DFT results

Calculations on scandium indium aluminum antimonide (ScInAl2Sb4) in P3m1 (2 + 2 superlattice) with PBEsol yield a volume of 28.2 Å³ per atom. In the lab, O4TaY (P2/c) shows a volume of 12.21 Å³/atom (diffraction). With SevenNet-0 (machine-learned potential), we obtain for scheelite-type O4TaY a volume of 12.7 Å³ per atom. With LDA, we obtain for Cu3Ni3Li2 intermetallic in R-3m (1 + 1 superlattice) a volume of 10.3 Å³ per atom. Calculations on titanium cobalt germanide (TiCoGe) in Pnma with PBEsol yield a volume of 13.4 Å³ per atom. With PBEsol, we obtain for CaHMgSb in P-6m2 a volume of 20.1 Å³ per atom. With r2SCAN, we obtain for YZrNi2Al intermetallic in Imm2 a volume of 17.3 Å³ per atom. With PBEsol, we obtain for MoW intermetallic in P4/nmm (2 + 2 superlattice) a volume of 15.5 Å³ per atom. With r2SCAN, we obtain for MoWSiGe3 in Amm2 (1 + 1 superlattice) a volume of 14.6 Å³ per atom. Calculations on CoPt3Al2 intermetallic in Cm with EAM (force field) (remark: doubtful: it relaxed to a cell whose proportions differ from the given one's by over 8%) yield a volume of 14.4 Å³ per atom. With PBEsol, we obtain for GeNiRuSiSr in Imm2 (3 + 3 superlattice) a volume of 17.4 Å³ per atom. Calculations on As2GeIn2P2Zn in Fmm2 (1 + 1 superlattice) with PET-MAD-S 1.6 (machine-learned potential) yield a volume of 24.1 Å³ per atom. Calculations on GaInLaPd2Sc in P2/c (2 + 2 superlattice) with PET-OMAD-S (machine-learned potential) yield a volume of 20.6 Å³ per atom. Calculations on Ag2Al3CuMoW in P4mm (1 + 1 superlattice) with PBEsol yield a volume of 15.0 Å³ per atom. With MACE-MPA-0 (machine-learned potential), we obtain for Y2CdZn intermetallic in Pmma a volume of 24.7 Å³ per atom. In experiments on O4ScV (I41/amd), the volume is 11.79 Å³/atom (296 K, diffraction). With PBEsol, we obtain for zircon-type O4ScV a volume of 11.7 Å³ per atom. With r2SCAN, we obtain for HfZr2Rh3 intermetallic in Immm a volume of 17.8 Å³ per atom. With vdW-DF3-opt1, we obtain for L11 AgPt a volume of 15.8 Å³ per atom. Calculations on Au2CoCu2In2Ni in P-4m2 (1 + 1 superlattice) with MACE-MPA-0 (machine-learned potential) (remark: not the ground state; doubtful: it relaxed to a cell whose proportions differ from the given one's by over 8%) yield a volume of 15.3 Å³ per atom. Calculations on Ta3Nb3Zn2 intermetallic in R-3 (2 + 2 superlattice) with SevenNet-0 (machine-learned potential) yield a volume of 17.2 Å³ per atom. Measurements on MgGeO3 (C2/c) find a volume of 10.88 Å³/atom (293 K, diffraction). With r2SCAN, we obtain for post-perovskite MgGeO3 in Cmcm a volume of 9.1 Å³ per atom. With HSE06, we obtain for Ag2AlGaS4 in P3m1 (3 + 3 superlattice) a volume of 18.7 Å³ per atom. With r2SCAN, we obtain for Ge2HfO8Ti in I-4 (1 + 1 superlattice) a volume of 9.9 Å³ per atom. Calculations on CrCoCuIn intermetallic in P4/nmm (1 + 1 superlattice) with WC yield a volume of 13.6 Å³ per atom. Calculations on Co10CuPd intermetallic in P-6m2 (1 + 1 superlattice) with PBEsol yield a volume of 10.9 Å³ per atom. With EAM (force field), we obtain for Ta2Mo3W3 intermetallic in Pmmm (1 + 1 superlattice) a volume of 16.3 Å³ per atom. Calculations on CuInSSe in Pmm2 (1 + 1 superlattice) with PBEsol+D3(BJ) yield a volume of 21.7 Å³ per atom. With WC, we obtain for AsGe in I4mm a volume of 20.1 Å³ per atom. With PBEsol, we obtain for Al2AsP in P-6m2 (3 + 3 superlattice) a volume of 16.9 Å³ per atom. With PET-MAD-S 1.6 (machine-learned potential), we obtain for titanium niobium tungsten carbide (TiNbW2C3) in P2/m (2 + 2 superlattice) a volume of 11.5 Å³ per atom. Calculations on LaAmI6 in P-3 (2 + 2 superlattice) with PBEsol yield a volume of 37.1 Å³ per atom. Calculations on barium palladium ruthenium germanide (BaPdRuGe2) in I-4m2 with rMS-RPBEl yield a volume of 21.6 Å³ per atom. With SCAN, we obtain for cadmium mercury selenide (CdHgSe2) in P-4m2 (3 + 3 superlattice) a volume of 28.9 Å³ per atom.